Simulation summary

When Ta4PtSi (P4/nbm, No. 125) is calculated with PBE, the atomic volume is 17.1 Å³/atom.
When C3S2Cl4 (Pc) is calculated with r²SCAN+D4, the atomic volume is 22.7 Å³/atom.
We ran r²SCAN+D3 on (S2OF2)(CF4) (P1, No. 1) and found that its atomic volume is 15.4 Å³/atom.
We ran PBE on TlAgSe (P4/nmm) (no spin) and found that its atomic volume is 26.7 Å³/atom. Experimentally, TlAgSe (Pnma) has a volume of 25.11 Å³/atom (diffraction).